First-principles data

1. orthorhombic CuNi4Tb (Cmmm): r2SCAN (remark: 4f moments left out; the magnetic order is undecided) net magnetization 0.14 Bohr magnetons per atom
2. ilmenite-type KSbO3: HSE06 calculated smallest direct band-gap energy Eg,dir 4.88 eV, calculated band gap including spin-orbit coupling 4.68 eV
3. tetragonal RuNb2B2 (P4/mnc), (111) facet: r2SCAN surface formation energy 2.97 J/m^2
4. NaPt3O6 (Cmmm): r2SCAN compression modulus 188 GPa
5. trigonal In2Sc4O9 (P-3c1): the RPA on formation and cohesion (on r2SCAN's orbitals) RPA cohesive energy 6.02 eV atom⁻¹
6. rhombohedral Y2GeS (R-3m): r2SCAN compression modulus 74 GPa
7. AgBiO2 (P21/m): a fit to the RPA's screening (on r2SCAN's bands) screening wavenumber 1.29 Å⁻¹
8. PbBi2S4 (Pnma): HSE06 with spin-orbit coupling minimum direct gap minus fundamental gap from HSE06 with spin-orbit coupling 0.10 eV, spin–orbit lowering of the HSE06 gap Eg 0.48 eV
9. MnAl2Si (P42/mnm): r2SCAN+rVV10 theoretical density 3.78 g cm⁻³, E_hull (compound itself excluded from the hull) 96 meV per atom, atomization energy per atom 4.11 eV atom⁻¹
10. monoclinic SnIn3 (C2/m): r2SCAN theoretical density 7.23 g cm⁻³, atomization energy per atom 2.55 eV atom⁻¹, DOS(EF) 0.45 per eV per atom
11. hexagonal V2Ti3Ge3 (P63/mcm), (10-11) facet: r2SCAN vacuum work function 3.83 eV
12. monoclinic MgCu2SiSe3S (Cm): r2SCAN theoretical density 4.44 g cm⁻³, E_hull (compound itself excluded from the hull) 19 meV per atom, atomization energy per atom 3.78 eV atom⁻¹
13. orthorhombic Bi4TlNa (Cmcm): r2SCAN+rVV10 calculated band gap 0.00 eV
14. SmGaSb2 (C2221), (131) surface: r2SCAN NH3 adsorption energy ΔE_ads in the molecular state from r2SCAN -1.14 eV
15. cubic Si3As4 (P-43m): r2SCAN+rVV10 energy separation to the next conduction band at the CBM 0.00 eV, smallest energy separation to the next band among states near the valence band maximum 0.04 eV, effective hole mass mh* along the direction of smallest mass 0.36 m₀, mh* along the heaviest direction 0.36 m₀, magnitude of the exchange splitting of the valence band edge 0.00 eV, VB1–VB2 splitting at the VBM 0.79 eV
16. α-quartz BeF2: r2SCAN shear modulus 25 GPa, E 56 GPa
17. monoclinic La11LuY12O48 (Cm): r2SCAN calculated band gap 4.00 eV
18. orthorhombic Bi4Ni2Mg (Cmcm): HSE06 with spin-orbit coupling spin–orbit lowering of the HSE06 gap Eg 0.00 eV
19. hexagonal AlNb4C2 (P63/mmc): r2SCAN V/N 14.4 A^3/atom
20. Ca5CePd6 (Amm2): r2SCAN (remark: the magnetic order is undecided) max. atomic moment 0.99 μ_B, magnetisation μ0M 0.04 T, magnitude of the spin polarisation P at the Fermi energy 29 %
21. trigonal InSiSe3 (P-31m), (0001) facet: band alignment in G0W0 (on r2SCAN's bands) ionisation potential of the most stable crystal face from one-shot GW 6.87 eV, electron affinity χ of the lowest-energy surface from G_0W_0 5.00 eV
22. MnPd8Te2 (C2/m): r2SCAN crystal elongation from the Wulff construction 1.09, Wulff shape flatness 1.76, percentage of total facet area from the dominant form in the equilibrium morphology 39.1 %, Wulff-averaged surface energy 0.88 J/m^2, energy of formation of a 5 nm nanocrystal -0.193 eV atom⁻¹, sphericity Ψ of the equilibrium particle shape 0.88
23. C14 Be2Fe (P63/mmc): r2SCAN, at 300 K with vibrations mean atomic volume at T = 300 K (r²SCAN, lattice vibrations included) 8.77 A^3/atom [experiment: volume 8.84 Å³/atom (diffraction)]
24. orthorhombic Nb2NaO4 (Pbcm), (010) facet, slab: large: RPBE H2O adsorption energy (RPBE) -0.74 eV